Computed values

When indium phosphide is calculated with DFT (PBEsol), the hole mass (harmonic mean over directions) is 0.111 m_e, the shear modulus (Hill average) is 32.27 GPa, the Young's modulus (Hill average) is 83.42 GPa, the elastic constant C11 is 94.77 GPa and the elastic constant C12 is 53.09 GPa. When InP (F-43m) is measured, the hole mass is 0.64 m_e (weighted average), the shear modulus is 36.5 GPa (zincblende, isotropic polycrystal average), the Young's modulus is 95 GPa (polycrystal), the C11 is 101 GPa and the C12 is 57.6 GPa (single crystal, 298 K).

We ran r2SCAN meta-GGA on α-zirconium (space group P63/mmc, No. 194) (+2.4% uniaxial strain along [11-20]) and found that its volume is 24 Å³/atom. As measured, unstrained Zr (P63/mmc) has a volume of 23.28 Å³/atom (diffraction).

We ran r2SCAN meta-GGA on the Ta-W-Al compound Ta3W3Al2 (space group R32, No. 155) and found that its volume is 16 Å³/atom.

We ran DFT-LDA on In2GaAsSb2 (space group I-4m2) and found that its volume is 30 Å³/atom.